Relaxed structures from a DFT study of Pt on Sr's site in SrBi2Ta2O9 (Cmc21)

They can include metastable forms and reference structures, such as a clean host or a free molecule. Learned potentials proposed many of the starting structures, and made any amorphous part.

A periodic cell (Bi16O72PtSr7Ta16), relaxed in HSE06 with forces of up to 0.17 eV/Å left:
112
Lattice="0 0 -11.1166 0 11.1055 -5.5583 12.5713 -2.7764 0" pbc="T T T"
O 10.54 8.289 -15.452
O 1.717 8.327 -15.435
O 6.271 8.453 -15.11
O 12.567 3.902 -14.084
O 8.68 4.56 -14.143
O 3.95 7.282 -14.113
Ta 10.511 4.169 -14.029
Ta 2.112 6.942 -14.013
Sr 0.066 9.737 -14.027
Bi 7.528 6.732 -13.484
Bi 5.043 9.516 -13.471
Bi 4.999 3.95 -13.445
O 10.437 2.68 -12.782
O 2.084 5.497 -12.72
O 10.424 8.226 -12.73
O 1.71 8.295 -12.664
O 10.911 5.482 -12.644
O 6.25 2.62 -12.338
O 6.31 5.394 -12.346
O 6.275 8.179 -12.339
O 8.685 0.989 -11.358
O 3.9 3.747 -11.358
O 3.947 9.33 -11.352
Pt 10.792 -1.442 -11.336
Ta 10.512 1.455 -11.277
O 12.544 1.685 -11.315
O 8.676 6.486 -11.341
O 0 9.946 -11.324
Ta 2.046 4.09 -11.239
Sr 0.092 6.946 -11.235
Ta 10.51 6.87 -11.25
Ta 2.118 9.726 -11.246
Bi 7.549 -1.188 -10.68
Bi 5.023 1.569 -10.669
Bi 7.537 4.352 -10.7
Bi 5.036 7.12 -10.691
O 10.442 2.839 -9.987
O 2.09 5.582 -9.96
O 10.445 8.377 -9.994
O 2.129 -0.022 -9.886
O 10.918 -0.017 -9.913
O 10.923 5.588 -9.851
O 1.71 8.351 -9.884
O 1.696 2.821 -9.84
O 6.26 2.905 -9.555
O 6.316 5.681 -9.567
O 6.264 8.455 -9.563
O 6.316 0.14 -9.545
O 8.702 -1.016 -8.601
O 3.914 1.763 -8.581
O 12.569 3.884 -8.561
O 8.682 4.559 -8.584
O 3.948 7.285 -8.58
Ta 2.063 1.395 -8.513
Sr 0.051 4.154 -8.459
Ta 10.512 4.157 -8.478
Ta 2.11 6.932 -8.478
O 12.563 -1.642 -8.394
Ta 10.533 -1.399 -8.362
Sr 0.082 9.724 -8.448
Bi 7.534 1.195 -7.9
Bi 5.031 3.952 -7.911
Bi 7.538 6.737 -7.914
Bi 5.015 9.505 -7.877
O 2.107 -0.047 -7.153
O 10.461 2.666 -7.234
O 2.1 5.484 -7.175
O 10.54 8.235 -7.213
O 10.884 -0.05 -7.077
O 1.721 2.741 -7.095
O 10.921 5.444 -7.08
O 1.719 8.255 -7.115
O 6.324 -0.166 -6.789
O 6.26 2.621 -6.778
O 6.328 5.391 -6.789
O 6.265 8.166 -6.779
O 8.67 1.001 -5.785
O 12.568 1.626 -5.776
O 3.95 3.788 -5.776
O 8.723 6.536 -5.828
O 3.917 9.303 -5.806
O 0.031 9.818 -5.785
Sr 0.097 1.362 -5.701
Ta 10.497 1.416 -5.7
Ta 2.11 4.126 -5.688
Ta 10.574 6.807 -5.703
Sr 0.103 6.903 -5.673
Ta 2.065 9.726 -5.683
Bi 7.519 -1.214 -5.134
Bi 5.003 1.57 -5.094
Bi 7.521 4.329 -5.131
Bi 5.029 7.138 -5.131
O 2.118 0.034 -4.388
O 10.479 2.85 -4.426
O 2.085 5.583 -4.385
O 10.915 0.04 -4.342
O 1.705 2.798 -4.334
O 10.925 5.559 -4.305
O 6.309 0.134 -4.002
O 6.256 2.905 -3.992
O 6.327 5.693 -4.016
Ta 10.536 -1.376 -3.054
O 0.015 1.121 -3.103
O 8.7 -1.011 -3.028
O 3.904 1.767 -3.021
Ta 2.05 1.394 -2.851
Sr 0.071 4.18 -2.913
Bi 7.523 1.186 -2.35
O 2.142 -0.108 -1.646
O 10.933 -0.009 -1.604
O 1.693 2.773 -1.581
O 6.312 -0.156 -1.227

A periodic cell (Bi16O72PtSr7Ta16, charge -1, net moment 1 μB), relaxed in HSE06:
112
Lattice="0 0 -11.1166 0 11.1055 -5.5583 12.5713 -2.7764 0" pbc="T T T"
O 1.679 8.405 -15.462
O 10.376 8.323 -15.44
O 6.271 8.468 -15.099
O 8.673 4.565 -14.158
O 0.011 6.7 -14.118
O 3.912 7.346 -14.129
Sr 0.012 9.756 -14.053
Ta 10.51 4.18 -14.023
Ta 2.072 6.955 -14.045
Bi 7.527 6.753 -13.465
Bi 5.01 9.526 -13.463
Bi 4.987 3.969 -13.445
O 2.094 5.443 -12.805
O 10.493 2.776 -12.704
O 10.901 5.553 -12.684
O 10.48 8.31 -12.703
O 1.586 2.651 -12.574
O 1.678 8.267 -12.648
O 6.253 2.648 -12.329
O 6.302 5.421 -12.322
O 6.239 8.183 -12.337
O 3.877 3.754 -11.413
O 8.649 6.561 -11.351
O 3.916 9.332 -11.356
O 8.659 1.022 -11.346
O 0.008 4.47 -11.31
Ta 10.481 6.959 -11.259
Ta 2.072 9.717 -11.264
O 0.005 9.956 -11.31
Ta 10.517 1.343 -11.233
Ta 2.029 4.161 -11.218
Sr 12.551 4.182 -11.232
Bi 7.548 -1.191 -10.657
Bi 5.018 1.587 -10.664
Bi 7.53 4.365 -10.687
Bi 5.024 7.144 -10.682
O 2.185 0.082 -9.999
O 2.126 5.675 -10.011
O 10.475 2.824 -9.933
O 10.874 5.581 -9.888
O 1.694 8.41 -9.855
O 10.486 8.372 -9.937
O 10.862 0.07 -9.843
O 1.754 2.929 -9.764
O 6.246 2.932 -9.561
O 6.304 5.7 -9.557
O 6.264 8.459 -9.559
O 6.308 0.144 -9.545
O 8.661 -0.968 -8.564
O 3.922 1.769 -8.55
O 8.651 4.541 -8.556
O 0.006 6.699 -8.565
Ta 10.524 -1.369 -8.511
O 0.003 1.156 -8.476
Ta 2.061 1.412 -8.493
Ta 10.486 4.171 -8.466
Ta 2.071 6.944 -8.453
Sr 12.524 6.901 -8.493
O 3.906 7.349 -8.534
Sr 12.561 1.389 -8.434
Bi 7.55 1.172 -7.901
Bi 5.006 3.96 -7.89
Bi 7.527 6.747 -7.904
Bi 5.013 9.53 -7.877
O 2.097 -0.108 -7.244
O 2.087 5.455 -7.217
O 10.343 8.228 -7.206
O 10.88 -0.022 -7.091
O 10.505 2.735 -7.146
O 10.918 5.526 -7.095
O 1.623 8.256 -7.055
O 1.701 2.692 -7.042
O 6.303 -0.141 -6.77
O 6.239 2.613 -6.776
O 6.308 5.394 -6.784
O 6.274 8.172 -6.755
O 8.647 1.012 -5.779
O 3.928 3.778 -5.788
O 8.644 6.52 -5.773
Ta 2.13 9.729 -5.75
O 0.003 10.132 -5.777
Sr 12.562 -1.405 -5.678
Ta 10.489 1.35 -5.676
Ta 2.076 4.112 -5.653
Sr 12.564 4.118 -5.675
O 0.015 4.382 -5.739
Ta 10.456 6.957 -5.685
O 3.949 9.268 -5.732
Bi 7.532 -1.199 -5.104
Bi 5.043 1.591 -5.142
Bi 7.546 4.351 -5.115
Bi 5.036 7.132 -5.126
O 2.097 0.14 -4.491
O 10.492 2.81 -4.374
O 2.107 5.641 -4.444
O 10.942 5.591 -4.359
O 10.894 0.006 -4.322
O 1.711 2.826 -4.255
O 6.299 0.139 -3.989
O 6.261 2.909 -3.996
O 6.329 5.7 -4
O 8.645 -1.011 -3.024
O 0.004 1.087 -2.989
Ta 10.475 -1.379 -2.857
Ta 2.119 1.29 -2.866
O 3.897 1.851 -2.944
Sr 0.001 4.158 -2.88
Bi 7.531 1.209 -2.319
O 2.557 -0.381 -1.921
O 10.836 0.026 -1.591
O 6.305 -0.126 -1.192
Pt 0.565 0.983 -0.671

A periodic cell (Bi16O72PtSr7Ta16, charge -2), relaxed in HSE06 with forces of up to 0.13 eV/Å left:
112
Lattice="0 0 -11.1166 0 11.1055 -5.5583 12.5713 -2.7764 0" pbc="T T T"
O 10.559 8.247 -15.425
O 1.69 8.351 -15.446
O 6.287 8.452 -15.102
Ta 10.52 4.233 -14.077
O 8.662 4.559 -14.142
O 0.012 6.68 -14.124
Sr 12.557 6.989 -14.062
O 3.927 7.311 -14.134
Ta 2.085 6.944 -14.019
Bi 7.559 6.748 -13.475
Bi 5.07 9.524 -13.454
Bi 5.035 3.958 -13.442
O 10.486 2.702 -12.811
O 10.482 8.221 -12.781
O 2.078 5.492 -12.741
O 10.911 5.506 -12.662
O 1.684 8.291 -12.672
O 6.276 2.618 -12.347
O 6.332 5.397 -12.349
O 6.279 8.164 -12.339
O 8.662 1.029 -11.376
O 3.9 3.755 -11.387
O 3.937 9.341 -11.381
O 12.544 1.674 -11.309
O 8.666 6.52 -11.346
Ta 2.1 9.722 -11.264
O 0.012 9.94 -11.311
Pt 10.747 -1.413 -11.217
Ta 10.514 1.467 -11.228
Ta 2.046 4.093 -11.245
Ta 10.509 6.934 -11.23
Sr 0.022 6.957 -11.238
Bi 7.606 -1.191 -10.676
Bi 5.061 1.566 -10.654
Bi 7.587 4.376 -10.677
Bi 5.058 7.117 -10.676
O 10.405 2.995 -10.099
O 10.45 8.504 -10.133
O 2.112 5.587 -9.983
O 2.119 -0.007 -9.914
O 1.735 8.337 -9.899
O 1.724 2.847 -9.827
O 10.906 5.637 -9.846
O 10.79 0.313 -9.648
O 6.275 2.927 -9.557
O 6.325 5.68 -9.572
O 6.267 8.47 -9.564
O 6.341 0.153 -9.543
O 8.67 -1.066 -8.58
O 3.915 1.753 -8.587
O 8.672 4.573 -8.555
O 0.005 6.656 -8.599
O 3.952 7.271 -8.573
O 12.564 -1.578 -8.461
Ta 2.059 1.397 -8.51
Ta 2.113 6.915 -8.483
Sr 0.092 9.66 -8.483
Ta 10.537 -1.359 -8.405
Ta 10.514 4.138 -8.442
Sr 0.051 4.151 -8.398
Bi 7.582 1.174 -7.869
Bi 5.068 3.964 -7.906
Bi 7.615 6.741 -7.877
Bi 5.041 9.516 -7.863
O 10.38 7.694 -7.737
O 10.469 2.592 -7.287
O 2.083 -0.063 -7.186
O 2.1 5.449 -7.194
O 1.72 2.711 -7.069
O 1.726 8.228 -7.115
O 10.866 -0.134 -6.975
O 10.935 5.341 -7.024
O 6.353 -0.172 -6.773
O 6.274 2.607 -6.788
O 6.344 5.388 -6.782
O 6.283 8.181 -6.763
Ta 10.574 6.981 -5.854
O 0.031 9.85 -5.865
O 8.65 1.006 -5.771
O 12.566 1.611 -5.761
O 3.939 3.764 -5.765
O 8.706 6.574 -5.833
O 3.914 9.303 -5.805
Ta 2.103 4.117 -5.672
Sr 0.045 6.914 -5.653
Ta 2.055 9.726 -5.692
Ta 10.505 1.336 -5.62
Sr 0.018 1.355 -5.643
Bi 7.591 -1.216 -5.07
Bi 5.048 1.563 -5.097
Bi 7.573 4.364 -5.118
Bi 5.042 7.151 -5.12
O 10.475 2.868 -4.457
O 2.104 0.042 -4.408
O 2.109 5.596 -4.409
O 1.669 2.799 -4.309
O 10.907 5.593 -4.349
O 10.862 0.058 -4.242
O 6.342 0.133 -3.988
O 6.277 2.918 -4.006
O 6.341 5.702 -4.012
O 12.555 -1.708 -3.052
O 8.689 -1.096 -2.977
O 3.895 1.766 -3.028
Ta 2.05 1.387 -2.854
Sr 12.558 1.382 -2.867
Ta 10.528 -1.554 -2.835
Bi 7.585 1.189 -2.319
O 2.178 -0.125 -1.671
O 10.892 -0.052 -1.553
O 1.681 2.753 -1.571
O 6.329 -0.142 -1.226

A periodic cell (Bi16O72PtSr7Ta16, charge +4), relaxed in DD-RSH-CAM with forces of up to 0.13 eV/Å left:
112
Lattice="0 0 -11.1166 0 11.1055 -5.5583 12.5713 -2.7764 0" pbc="T T T"
O 1.601 8.463 -15.473
O 10.394 8.243 -15.388
O 6.294 8.435 -15.113
O 8.71 4.521 -14.235
O 3.868 7.374 -14.193
Ta 10.527 4.194 -14.085
O 0.012 6.714 -14.083
Ta 2.051 7.022 -14.084
Sr 12.528 6.97 -13.957
Bi 5.105 3.937 -13.506
Bi 5.054 9.478 -13.47
Bi 7.558 6.719 -13.411
O 2.112 5.477 -12.755
O 10.509 2.699 -12.703
O 10.862 5.51 -12.666
O 1.668 8.261 -12.654
O 10.437 8.305 -12.659
O 1.604 2.621 -12.508
O 6.305 2.617 -12.375
O 6.356 5.356 -12.342
O 6.253 8.134 -12.337
O 0.012 4.309 -11.364
O 8.648 6.55 -11.351
O 3.903 9.286 -11.384
O 8.672 0.971 -11.342
Ta 10.411 1.461 -11.251
O 3.962 3.807 -11.323
Ta 2.226 4.268 -11.3
O 12.569 7.15 -11.312
Ta 2.081 9.67 -11.264
Pt 0.084 2.361 -11.218
Sr 12.548 4.199 -11.233
Ta 10.466 6.896 -11.235
O 0.338 0.34 -10.932
Bi 7.562 -1.23 -10.66
Bi 5.073 1.518 -10.696
Bi 7.483 4.311 -10.685
Bi 5.012 7.151 -10.699
O 1.551 0.102 -10.209
O 11.116 -0.082 -9.977
O 10.518 2.729 -9.873
O 1.531 2.773 -9.945
O 10.864 5.536 -9.882
O 2.073 5.575 -9.938
O 10.51 8.303 -9.867
O 1.689 8.364 -9.885
O 6.349 0.135 -9.572
O 6.215 2.901 -9.564
O 6.288 5.685 -9.57
O 6.261 8.46 -9.581
O 3.761 1.578 -8.824
O 8.75 -0.892 -8.689
Sr 12.535 6.93 -8.565
O 3.862 7.319 -8.6
Ta 10.525 -1.438 -8.458
O 8.686 4.511 -8.53
O 0.008 6.737 -8.541
Ta 2.065 6.928 -8.46
Ta 1.97 1.402 -8.404
Sr 12.535 1.443 -8.363
Ta 10.491 4.202 -8.39
O 12.538 -1.626 -8.332
Bi 7.444 6.715 -7.995
Bi 5.151 9.538 -7.998
Bi 7.529 1.18 -7.911
Bi 5.025 3.952 -7.871
O 2.085 -0.143 -7.292
O 2.057 5.516 -7.153
O 10.832 -0.009 -7.108
O 1.769 2.733 -7.113
O 10.55 2.756 -7.098
O 10.571 8.181 -7.101
O 10.933 5.561 -7.037
O 1.612 8.325 -7.049
O 6.402 -0.239 -6.798
O 6.162 2.535 -6.801
O 6.301 5.34 -6.819
O 6.214 8.118 -6.837
O 3.914 3.756 -5.76
O 0.03 4.31 -5.753
Ta 2.233 9.644 -5.806
Sr 12.532 -1.398 -5.658
O 8.65 1.003 -5.744
Ta 10.479 1.315 -5.666
Sr 12.546 4.052 -5.691
O 8.532 6.567 -5.721
Ta 10.272 6.93 -5.656
Ta 2.089 4.151 -5.63
O 3.975 9.426 -5.633
Bi 7.559 -1.168 -5.168
Bi 4.968 1.582 -5.097
Bi 7.519 4.281 -5.121
Bi 5.114 7.069 -5.107
O 2.128 0.074 -4.469
O 10.573 2.785 -4.354
O 2.054 5.632 -4.4
O 10.981 5.598 -4.376
O 10.874 0.002 -4.27
O 1.708 2.834 -4.273
O 6.317 0.089 -3.988
O 6.25 2.874 -4.021
O 6.319 5.626 -4.001
O 0.055 1.109 -3.077
Sr 12.565 1.41 -2.973
O 3.859 1.806 -3.018
Ta 10.547 -1.468 -2.867
O 8.774 -1.005 -2.885
Ta 2.052 1.306 -2.939
Bi 7.545 1.149 -2.382
O 2.19 -0.193 -1.721
O 11.108 -0.171 -1.401
O 6.378 -0.196 -1.261

A periodic cell (Bi16O72PtSr7Ta16, charge +3, net moment 1 μB), relaxed in DD-RSH-CAM with forces of up to 0.11 eV/Å left:
112
Lattice="0 0 -11.1166 0 11.1055 -5.5583 12.5713 -2.7764 0" pbc="T T T"
O 1.592 8.459 -15.479
O 10.423 8.222 -15.388
O 6.28 8.444 -15.118
O 8.707 4.519 -14.237
O 3.857 7.341 -14.2
Ta 10.533 4.196 -14.072
O 0.003 6.711 -14.102
Ta 2.038 6.992 -14.06
Sr 12.543 6.994 -13.987
Bi 5.087 3.943 -13.487
Bi 7.55 6.72 -13.403
Bi 5.043 9.507 -13.436
O 2.064 5.458 -12.766
O 10.524 2.778 -12.653
O 10.873 5.541 -12.702
O 1.668 8.258 -12.655
O 10.471 8.327 -12.663
O 1.692 2.551 -12.469
O 6.281 2.598 -12.382
O 6.352 5.348 -12.348
O 6.224 8.115 -12.349
O 3.967 3.848 -11.356
O 0.019 4.21 -11.388
O 8.655 6.562 -11.366
O 3.899 9.293 -11.376
O 8.634 1.045 -11.275
Ta 10.411 1.422 -11.274
Ta 2.203 4.23 -11.265
Ta 2.066 9.686 -11.265
O 0.003 9.926 -11.326
Pt 0.125 2.228 -11.206
Sr 12.543 4.174 -11.246
Ta 10.479 6.916 -11.243
O 0.44 0.203 -10.853
Bi 7.497 4.313 -10.666
Bi 4.999 7.149 -10.708
Bi 7.55 -1.234 -10.645
Bi 5.06 1.514 -10.646
O 1.689 0.101 -10.146
O 11.062 -0.15 -10.035
O 2.056 5.637 -9.986
O 10.584 2.703 -9.86
O 10.878 5.522 -9.913
O 10.543 8.282 -9.877
O 1.675 8.38 -9.878
O 1.72 2.899 -9.795
O 6.338 0.127 -9.567
O 6.211 2.911 -9.558
O 6.296 5.697 -9.576
O 6.252 8.457 -9.584
O 8.731 -0.932 -8.672
O 3.832 1.514 -8.74
O 8.693 4.496 -8.577
Sr 12.524 6.959 -8.576
O 3.856 7.335 -8.59
Ta 10.529 -1.423 -8.484
O 0.008 6.736 -8.534
Ta 2.053 6.934 -8.47
Ta 2.007 1.437 -8.385
Sr 12.543 1.426 -8.398
Ta 10.508 4.189 -8.426
O 12.57 -1.589 -8.343
Bi 7.446 6.736 -7.996
Bi 5.13 9.534 -7.987
Bi 7.534 1.173 -7.878
Bi 5.025 3.966 -7.84
O 2.082 -0.136 -7.267
O 10.825 0.022 -7.159
O 2.06 5.497 -7.182
O 10.544 2.782 -7.091
O 10.93 5.586 -7.073
O 10.575 8.237 -7.083
O 1.793 2.708 -7.039
O 1.594 8.314 -7.05
O 6.367 -0.216 -6.791
O 6.183 2.557 -6.782
O 6.315 5.348 -6.825
O 6.21 8.12 -6.841
O 8.643 1.013 -5.765
O 3.924 3.798 -5.751
O 0.025 4.309 -5.763
Ta 2.222 9.636 -5.801
Sr 12.533 -1.396 -5.663
Ta 10.48 1.326 -5.684
Sr 12.541 4.055 -5.696
O 8.528 6.582 -5.727
Ta 10.275 6.923 -5.672
O 3.972 9.402 -5.669
Ta 2.091 4.159 -5.623
Bi 7.592 -1.194 -5.111
Bi 4.997 1.556 -5.091
Bi 7.523 4.271 -5.101
Bi 5.094 7.068 -5.085
O 2.087 0.081 -4.466
O 10.977 5.585 -4.404
O 2.043 5.651 -4.42
O 10.851 -0.034 -4.348
O 10.565 2.759 -4.337
O 1.718 2.861 -4.243
O 6.327 0.101 -3.989
O 6.265 2.86 -4.004
O 6.317 5.626 -4.003
O 0.03 1.166 -3.051
O 8.695 -1.128 -3.037
O 3.868 1.774 -3.033
Ta 10.519 -1.419 -2.865
Ta 2.056 1.319 -2.923
Sr 12.533 1.385 -2.949
Bi 7.521 1.177 -2.352
O 2.178 -0.213 -1.742
O 10.808 0.015 -1.6
O 6.377 -0.2 -1.25

A periodic cell (Bi16O72PtSr7Ta16, charge +2), relaxed in DD-RSH-CAM with forces of up to 0.16 eV/Å left:
112
Lattice="0 0 -11.1166 0 11.1055 -5.5583 12.5713 -2.7764 0" pbc="T T T"
O 10.256 8.249 -15.409
O 1.631 8.464 -15.445
O 6.241 8.504 -15.12
O 8.679 4.519 -14.219
O 3.87 7.331 -14.197
Ta 10.495 4.174 -14.069
O 0.009 6.716 -14.111
Ta 2.052 6.978 -14.059
Sr 12.529 6.857 -14.001
Bi 4.977 3.919 -13.446
Bi 7.503 6.734 -13.443
Bi 5.039 9.534 -13.441
O 2.106 5.38 -12.851
O 10.496 2.769 -12.677
O 10.851 5.534 -12.723
O 10.611 8.368 -12.734
O 1.704 8.221 -12.638
O 6.23 2.581 -12.369
O 6.201 8.135 -12.362
O 1.436 2.355 -12.341
O 6.322 5.359 -12.345
O 3.79 3.657 -11.46
O 0.041 4.473 -11.425
O 8.662 6.631 -11.421
O 3.901 9.34 -11.377
O 8.763 0.922 -11.282
Ta 10.564 1.345 -11.308
Ta 2.003 4.201 -11.317
Sr 12.519 4.188 -11.261
Ta 10.48 6.938 -11.27
O 0.021 9.905 -11.348
Ta 2.071 9.684 -11.215
Bi 7.548 -1.176 -10.696
Bi 5.07 1.571 -10.745
Bi 7.508 4.37 -10.668
Bi 5.035 7.169 -10.678
Pt 0.506 1.371 -10.619
O 11.262 -0.272 -10.171
O 2.141 0.36 -10.23
O 10.851 5.537 -9.953
O 2.107 5.559 -9.981
O 10.499 8.318 -9.957
O 10.585 2.663 -9.853
O 1.712 8.371 -9.869
O 1.528 2.836 -9.786
O 6.357 0.18 -9.61
O 6.196 2.984 -9.611
O 6.348 5.757 -9.582
O 6.222 8.536 -9.582
O 0.081 0.944 -8.776
O 8.742 -0.873 -8.671
Ta 10.493 -1.399 -8.559
O 8.702 4.515 -8.57
O 0.032 6.744 -8.602
O 3.97 1.744 -8.513
Ta 10.516 4.186 -8.469
Ta 2.056 6.926 -8.457
Sr 12.52 6.964 -8.529
O 3.864 7.356 -8.545
Sr 12.558 1.475 -8.447
Ta 2.205 1.394 -8.343
Bi 7.513 1.216 -7.921
Bi 5.035 4.016 -7.87
Bi 7.534 6.76 -7.892
Bi 5.047 9.515 -7.917
O 2.111 -0.148 -7.29
O 10.965 -0.001 -7.26
O 2.041 5.458 -7.217
O 10.382 8.272 -7.201
O 1.677 2.644 -7.053
O 10.587 2.797 -7.119
O 10.982 5.577 -7.129
O 1.59 8.27 -7.043
O 6.336 -0.155 -6.821
O 6.199 2.611 -6.78
O 6.338 5.388 -6.813
O 6.228 8.171 -6.808
O 8.691 0.999 -5.891
O 3.873 3.769 -5.832
O 0.028 4.341 -5.782
O 8.663 6.528 -5.839
O 3.865 9.433 -5.76
Ta 2.068 9.695 -5.788
Ta 10.511 1.334 -5.732
Sr 12.524 4.079 -5.693
Ta 10.446 6.979 -5.702
Sr 12.521 -1.431 -5.644
Ta 2.052 4.153 -5.633
O 12.557 7.711 -5.633
Bi 7.583 -1.182 -5.092
Bi 5.037 1.604 -5.135
Bi 7.523 4.353 -5.111
Bi 5.046 7.135 -5.082
O 2.06 0.102 -4.479
O 2.057 5.66 -4.466
O 10.857 -0.035 -4.441
O 10.547 2.735 -4.36
O 10.942 5.556 -4.407
O 1.684 2.881 -4.217
O 6.376 0.207 -4.029
O 6.22 2.927 -4.005
O 6.321 5.718 -4.041
O 12.526 -1.642 -3.121
O 8.667 -1.006 -3.105
Sr 12.494 1.403 -2.958
Ta 10.514 -1.385 -2.89
Ta 1.99 1.344 -2.865
O 3.786 1.829 -2.92
Bi 7.559 1.173 -2.373
O 2.086 -0.266 -1.835
O 10.836 0.066 -1.711
O 6.363 -0.159 -1.26

A periodic cell (Bi16O72PtSr7Ta16, charge +1, net moment 1 μB), relaxed in DD-RSH-CAM with forces of up to 0.13 eV/Å left:
112
Lattice="0 0 -11.1166 0 11.1055 -5.5583 12.5713 -2.7764 0" pbc="T T T"
O 10.444 8.284 -15.402
O 1.637 8.44 -15.414
O 6.263 8.499 -15.098
O 8.697 4.539 -14.181
O 3.869 7.333 -14.17
O 0.022 6.713 -14.101
Ta 10.522 4.181 -14.017
Ta 2.051 6.894 -14.007
Sr 12.522 6.991 -14.035
Bi 5.043 3.998 -13.392
Bi 7.537 6.779 -13.404
Bi 5.017 9.526 -13.418
O 2.085 5.399 -12.824
O 10.53 2.816 -12.664
O 10.876 5.575 -12.687
O 10.493 8.351 -12.65
O 1.687 8.225 -12.628
O 1.679 2.53 -12.507
O 6.256 2.634 -12.343
O 6.344 5.399 -12.322
O 6.216 8.162 -12.338
O 3.865 3.775 -11.41
O 0.027 4.423 -11.362
O 3.884 9.357 -11.381
O 0.016 9.931 -11.359
O 8.67 1.074 -11.332
O 8.67 6.615 -11.323
Ta 2.042 9.683 -11.313
Ta 10.517 1.339 -11.232
Ta 2.022 4.134 -11.198
Sr 12.51 4.157 -11.233
Ta 10.494 6.957 -11.245
Bi 7.552 -1.177 -10.623
Bi 5.007 1.595 -10.626
Bi 7.531 4.368 -10.628
Bi 5.022 7.144 -10.633
O 1.838 0.242 -10.216
O 2.084 5.675 -10.025
O 10.857 0.042 -9.865
O 10.565 2.793 -9.888
O 10.877 5.565 -9.893
O 1.696 8.416 -9.859
O 10.649 8.354 -9.873
O 1.719 2.962 -9.74
O 6.349 0.195 -9.558
O 6.208 2.971 -9.564
O 6.224 8.525 -9.564
O 6.328 5.737 -9.547
O 3.855 1.654 -8.664
O 8.664 -0.986 -8.586
O 8.67 4.514 -8.568
O 3.888 7.325 -8.593
Ta 10.515 -1.371 -8.515
Ta 2.003 1.429 -8.483
Ta 10.493 4.172 -8.455
O 0.027 6.744 -8.525
Ta 2.066 6.942 -8.509
Sr 12.528 6.902 -8.509
O 12.544 -1.588 -8.417
Sr 12.505 1.405 -8.446
Bi 7.562 1.168 -7.902
Bi 5.042 3.996 -7.851
Bi 7.53 6.742 -7.852
Bi 5.114 9.548 -7.914
O 2.067 -0.149 -7.324
O 2.081 5.447 -7.236
O 10.844 0.002 -7.108
O 10.541 2.768 -7.096
O 10.895 5.55 -7.104
O 10.28 8.277 -7.147
O 1.723 2.67 -7.046
O 1.699 8.245 -7.035
O 6.342 -0.155 -6.788
O 6.227 2.587 -6.818
O 6.33 5.37 -6.783
O 6.238 8.158 -6.789
O 12.549 7.364 -5.915
Sr 12.504 -1.407 -5.763
O 8.672 1.007 -5.751
O 3.885 3.779 -5.789
O 0.027 4.349 -5.777
O 8.632 6.54 -5.764
Ta 10.498 1.337 -5.665
Sr 12.516 4.095 -5.687
Ta 2.063 4.185 -5.721
Ta 10.434 6.953 -5.691
O 3.937 9.374 -5.656
Ta 2.14 9.589 -5.703
Bi 5.11 1.599 -5.157
Bi 7.549 -1.169 -5.11
Bi 7.568 4.358 -5.053
Bi 5.061 7.13 -5.052
O 2.012 0.134 -4.497
O 2.06 5.649 -4.464
O 10.951 5.58 -4.377
O 10.945 -0.035 -4.321
O 10.557 2.77 -4.33
O 1.654 2.837 -4.241
O 6.342 0.162 -4.005
O 6.26 2.941 -4.015
O 6.359 5.732 -3.982
O 8.637 -1.042 -3.059
Ta 2.169 1.406 -3.049
O 3.94 1.778 -3.018
Sr 12.523 1.386 -2.859
Ta 10.43 -1.381 -2.843
O 0.007 1.092 -2.614
Bi 7.546 1.233 -2.285
O 2.253 -0.22 -1.802
O 10.775 0.056 -1.606
O 6.376 -0.168 -1.24
Pt 0.696 0.866 -0.722
